Calculated properties

Calculations on Ni2Sb2Te5 (#12) with r²SCAN+rVV10 yield a net spin moment of 0.00 μ_B/atom.

With r²SCAN+U+rVV10, we obtain for FeScSb2O6 (#1) a computed bandgap of 1.74 eV.

Calculations on copper nickel oxide (Cu2Ni2O5) (#13) with r²SCAN+U yield a site magnetic moment (max.) of 1.65 μ_B, a μ_0M_s of 0.00 T and an energetic preference for ferromagnetism over the lowest-lying alternative ordering of -29 meV per magnetic atom.

Calculations on Cu2SiO3(SeO3) (#14) with r²SCAN+rVV10 yield a computed bandgap of 1.58 eV.

Calculations on Ca3C3Se (#187) with DFT (r2SCAN) yield a net spin moment of 0.00 μ_B/atom.

As measured, Cd3P2 (tetragonal, P42/nmc) has a band gap of 0.5 eV (approximate value) and a band gap of 0.55 eV. With QSGW with the vertex, we obtain for cadmium phosphide (Cd3P2) (#148) a vertex-corrected QSGW band gap of 0.41 eV and a minimum vertical gap E_g,dir at the vertex-corrected QSGW level of 0.41 eV.

Calculations on manganese iron fluoride (MnFeF5) (#15) with r²SCAN+U yield a computed minimum direct energy gap of 1.74 eV.

Calculations on niobium manganese aluminum silicide (Nb3Mn3AlSi2) (#189) with DFT (r2SCAN) (remark: the magnetic order is undecided) yield a site magnetic moment (max.) of 3.24 μ_B, a μ_0M_s of 0.75 T, an abs((N_↑ − N_↓)/(N_↑ + N_↓)) at E_F of 23 % and an energetic preference for ferromagnetism over the lowest-lying alternative ordering of 0.0 meV per magnetic atom.

With DFT (r2SCAN), we obtain for strontium bismuth nickel selenide (SrBi2NiSe5) (#12) a calculated density of 6.51 g cm⁻³, an energy relative to the most stable decomposition products of 97 meV/atom and a cohesive energy E_c of 3.38 eV/atom.

Calculations on Th2AsON (01-11) (#156) with r²SCAN+rVV10 (remark: may be polar) yield a surface energy per unit area of 1.05 J/m2.

Calculations on zirconium titanium nitride (Zr5TiN2) (#10) with DFT (r2SCAN) yield a V/N of 17.5 Å3/atom.

In the lab, CrB2 (P6/mmm) shows a bulk modulus of 228 GPa. With DFT (r2SCAN), we obtain for chromium boride (CrB2) (#166) a B_0 of 239 GPa.